Computed values

orthorhombic NiLa2O4 (space group No. 64) by PBE (remark: not the ground state) -> computed band gap 0.0 eV; vs experiment: optical gap = 4.0 eV (for charge-transfer excitations, at an unstated temperature)
Al4PAs3 (space group Amm2), +5.4% shear strain between [001] and [010] by PBEsol -> mean distance to the nearest neighbour 2.408 Å, shortest distance from Al to its first shell of neighbours 2.367 Å, longest distance from Al to its first shell of neighbours 2.492 Å
zinc-blende CdS (space group F-43m) by HSE06 -> computed smallest direct gap 1.963 eV; vs experiment: band gap = 2.42 eV (sphalerite, 298 K)
MgInAlO4 (space group Imma), -2.25% biaxial strain in the (001) plane, other dimensions held by PBEsol -> hole mass (harmonic mean over directions) 1.401 m_e, energy relative to the unstrained cell 13.38 meV/atom, mean in-plane stress, positive in tension -8.480 GPa
NiAs-type chromium arsenide (space group No. 194) by PBEsol -> density of states within about 0.2 eV of the Fermi level 0.611 states/eV per atom, spin polarisation near the Fermi level 22.44 %, largest spin moment on one atom 2.284 μB; vs experiment: CrAs (MnP type, Pnma): ordered moment = 1.67 μB (for Cr, double helix)
hexagonal NiIr11 (space group No. 187), ε = +2.4% along [1-100], all other strain components zero by PBE -> density of states within about 0.4 eV of the Fermi level 1.364 states/eV per atom, uniaxial stress, positive in tension 12.57 GPa
Tl2Cu2SnS4 (space group Ibam), +2.4% biaxial strain in the (100) plane by PBEsol -> energy relative to the unstrained cell 2.405 meV/atom, mean in-plane stress, positive in tension 0.771 GPa
Ta3Si3C4Ge2 (space group P3m1), at 20 GPa by PBE -> lattice constant a 3.059 Å, lattice constant c 19.37 Å, density 8.679 g/cm³, mean distance to the nearest neighbour 2.020 Å
trigonal WTaSe3Te (space group No. 156) by rev-vdW-DF2 -> lattice constant a 3.427 Å, lattice constant c 13.29 Å, density 8.960 g/cm³, mean distance to the nearest neighbour 2.610 Å, shortest distance from Se to its first shell of neighbours 2.571 Å, longest distance from Se to its first shell of neighbours 2.580 Å
tetragonal TiSi4C5 (space group No. 119) by PBE -> formation energy -0.2 eV per atom
orthorhombic Pb2AlIr3I2 (space group No. 44) by LDA -> density of states within about 0.2 eV of the Fermi level 0.511 states/eV per atom
orthorhombic InB7N8 (space group No. 25) by TPSS -> density of states within about 0.4 eV of the Fermi level 0.043 states/eV per atom
C15 ZrMo2 (space group Fd-3m), +1.6% biaxial strain in the (001) plane by r2SCAN -> computed band gap 0.0 eV; vs experiment: unstrained ZrMo2 (Laves, Fd-3m): band gap = 0 eV (a metal, no gap)
tetragonal SnZnCu2O4 (space group No. 99) by rev-vdW-DF2 -> volume 14 Å³ per atom
orthorhombic Si7C3Ge4 (space group No. 44) by PBEsol -> density of states within about 0.4 eV of the Fermi level 0.121 states/eV per atom
rhombohedral AlInSc3N5 (space group No. 160), under uniaxial strain of +2% in the [1-100] direction by LDA -> computed band gap 0.8 eV